We ran the Hubbard-I limit (on PBEsol, with multiplets scaled to measurement) on CrB-type YbSi (space group Cmcm) and found that its f-ion valence in the Hubbard-I approximation is 3 and its Hubbard-I excitation energy for fⁿ → fⁿ⁺¹ + valence-band hole is 0.3 eV.
We ran DFT-r2SCAN on intermetallic WOsIr (space group Pnma) and found that its volume per atom is 14.6 Å³/atom.